Measurements on HgCl2 (Pnma) find a volume of 27.37 Å³/atom (diffraction). According to DFT-r2SCAN, HgCl₂ (space group #58) has a volume of 28.4 Å³ per atom.